Calculated properties

r2SCAN run on CaMoO6Sn (P312) finished: m_e* = 0.87 mₑ
PET-OMAD-S (machine-learned potential) run on ordered In0.25Ga0.75P (R3m), biaxial ε_∥ = +1.6%, (11-20) plane finished: V/N = 21.9 Å3/atom
r2SCAN run on ordered In0.625Ga0.375Se (P3m1) finished: calculated minimum direct band gap = 0.796 eV
r2SCAN run on AgNi (P4/mmm), uniaxial strain ∥ [001]: -2.4% finished: net spin moment = 0.19 Bohr magnetons per atom
PBEsol run on AgAuCu2 (Pmm2), biaxial ε_∥ = -1%, (001) plane finished: calculated E_g = 0.00 eV
PBEsol run on ordered Al0.5In1.5NAs (Pm) finished: near-Fermi-level density of states (DOS, window half-width ≈ 0.2 eV) = 0.124 states/eV per atom
PBE run on AsFePt (P-62m), biaxially strained by -3.6% in the (0001) plane, cell otherwise fixed (remark: doubtful) finished: elastic strain energy = 45.58 meV/atom
rev-vdW-DF2 run on AsB (Fmm2) finished: V/N = 18.8 Å3/atom [expt.: AsB (F-43m): volume = 13.63 Å³/atom (diffraction)]
PBEsol run on Sc5InN6 (C2/m) (remark: without LO-TO splitting) finished: highest Γ-point phonon frequency = 636 cm⁻¹
SevenNet-0 (machine-learned potential) run on ordered Sr0.5Ca0.5SnO3 (P4/mmm) finished: bulk modulus B = 143 GPa
LDA run on AlGa2Sb3 (P3m1) (remark: without LO-TO splitting) finished: highest Γ-point phonon frequency = 327 cm⁻¹
PBE run on InGaAlSb3 (Imm2) finished: V/N = 32.2 Å3/atom